## In$_2$NP in Pmn2$_1$, No. 31
PET-OMAD-S (machine-learned potential) results
volume: 19.8 Å³ per atom

## NaGaAs in C2/m
BEEF-vdW results
volume: 24.3 Å³ per atom

## Cd3GeI8 in R-3m, +0.5% biaxial strain in the (0001) plane
rVV10 results
volume: 37.0 Å³ per atom

## Y$_2$C electride
r2SCAN+D3(BJ)-ATM results
volume: 22.9 Å³ per atom
measured: volume = 22.71 Å³/atom (diffraction)

## SiH$_3$I in Pmn2$_1$, No. 31
rVV10 results
volume: 19.2 Å³ per atom
measured: SiH3I (P21/c): volume = 19.59 Å³/atom (diffraction)

## ScSbSe3 in P21/m
HSE06+D3(BJ) results
volume: 24.8 Å³ per atom

## cubic perovskite KTaO$_3$, [001] axis strained uniaxially by +1.2%
DFT-PBEsol results
volume: 12.8 Å³ per atom
measured: unstrained KTaO3 (Pm-3m): volume = 12.69 Å³/atom (298 K, diffraction)

## CsMgBeBr5 in P1
DFT-HSE06 results
volume: 35.7 Å³ per atom

## TaNb2Si2 in P4/mbm
PET-OMat-S (machine-learned potential) results
volume: 16.0 Å³ per atom

## Ni$_4$AgIn in Cmmm, No. 65
MACE-MPA-0 (machine-learned potential) results
volume: 13.5 Å³ per atom

## AlZn3 in R-3m, +3% biaxial strain in the (0001) plane
PET-OMat-S (machine-learned potential) results
volume: 15.8 Å³ per atom

## Ba$_2$CrVSO$_5$ in I4mm, No. 107
DFT-HSE06 results
remark: not the ground state
volume: 14.0 Å³ per atom